Calculated properties

[PET-OMAD-S (machine-learned potential)] BiSb in R3m: formation energy per atom = 0.0 eV/atom
[PBE] Ni2GeSi in Pmn21 (remark: doubtful: it includes the strain energy of another functional's geometry): formation energy per atom = -0.4 eV/atom
[PBE] HfTiVN3 in P-3m1, P-3m1 ordering, 0% unlike pairs (remark: doubtful: it includes the strain energy of another functional's geometry): formation energy per atom = -1.6 eV/atom
[revTPSS] YBa2Cu3O7 in Pmmm (remark: doubtful: it includes the strain energy of another functional's geometry): formation energy per atom = -1.8 eV/atom; vs measured: formation enthalpy -2660 kJ/mol (solution calorimetry)
[PET-OMat-S (machine-learned potential)] PdCu7In4 in P-3m1: formation energy per atom = 0.0 eV/atom
[rev-vdW-DF2] Ga2Ge4O11 in P-1: formation energy per atom = -1.8 eV/atom
[LDA] AlB3P4 in Pmm2 (remark: doubtful: it includes the strain energy of another functional's geometry): formation energy per atom = 0.1 eV/atom
[PBE] ZrSi3O8 in P3m1: formation energy per atom = -2.8 eV/atom
[revPBE] LaBiAl2O6 in I-42m (remark: doubtful: it includes the strain energy of another functional's geometry): formation energy per atom = -2.5 eV/atom
[PBE] Ba2TiSnO6 in Fm-3m: formation energy per atom = -2.6 eV/atom
[r²SCAN] ordered CdSe0.25Te0.75 in P4/mmm: formation energy per atom = -0.4 eV/atom
[r2SCAN+SOC] K2LiSbI6 in Fm-3m (remark: doubtful: it includes the strain energy of another functional's geometry): formation energy per atom = -1.2 eV/atom
[PBE] K2AuInI6 in P4/mmm: formation energy per atom = -0.9 eV/atom
[PBEsol] Cs2SnPbI6 in P4/m: formation energy per atom = -1.2 eV/atom
[LDA] HfGeSi in F222 (remark: doubtful: it includes the strain energy of another functional's geometry): formation energy per atom = -0.6 eV/atom
[SevenNet-0 (machine-learned potential)] LaLuAl2O6 in I-42m: formation energy per atom = -3.3 eV/atom
[r2SCAN+D3(BJ)-ATM] ZrSiO4 in F-43m: formation energy per atom = -3.2 eV/atom; vs measured: ZrSiO4 (I41/amd): formation enthalpy -2034 kJ/mol
[PBE+U] GdRuSn4 in I4/mcm: formation energy per atom = -0.3 eV/atom
[PBEsol] T′-La2CuO4 in I4/mmm: formation energy per atom = -2.7 eV/atom
[PET-MAD-S 1.6 (machine-learned potential)] KLaSi4 in Pmmm: formation energy per atom = -0.3 eV/atom
[LAK] InSbSTe2, 2D sheet: formation energy per atom = -0.3 eV/atom
[LAK] high-temperature cubic Ni3Sn (remark: doubtful: it includes the strain energy of another functional's geometry): formation energy per atom = 0.0 eV/atom; vs measured: Ni3Sn (P63/mmc): formation enthalpy -93.8 kJ/mol
[rVV10] Ge2SbGaTe5 in P3m1, P3m1 ordering, 10% unlike pairs: formation energy per atom = -0.1 eV/atom
[SevenNet-l3i5 (machine-learned potential)] Mn3Co3Sn2 in P4mm (remark: not the ground state): formation energy per atom = 0.1 eV/atom
[r²SCAN] hexagonal GaP: formation energy per atom = -0.5 eV/atom; vs measured: GaP (sphalerite, F-43m): formation enthalpy -24.4 kcal/mol (298 K, dissociation pressure)
[RPBE] NbMoTe4, sheet: formation energy per atom = -0.3 eV/atom
[MS2] ScYAlN3 in P3m1 (remark: doubtful: it includes the strain energy of another functional's geometry): formation energy per atom = -1.6 eV/atom
[PET-OMat-S (machine-learned potential)] Ta2MnFe in P4/mmm: formation energy per atom = -0.2 eV/atom
[PBE] NbTi3Si2Ge2 in Pmm2 (remark: doubtful: it includes the strain energy of another functional's geometry): formation energy per atom = -0.4 eV/atom
[LDA] ordered GaSe0.75S0.25 in P3m1 (remark: doubtful: it includes the strain energy of another functional's geometry): formation energy per atom = -0.6 eV/atom
[PBE] ordered PbHf0.5Ti0.5O3 in Amm2 (remark: doubtful: it includes the strain energy of another functional's geometry): formation energy per atom = -2.4 eV/atom
[PBE+U] SnCrO2F2 in C2/c: formation energy per atom = -2.3 eV/atom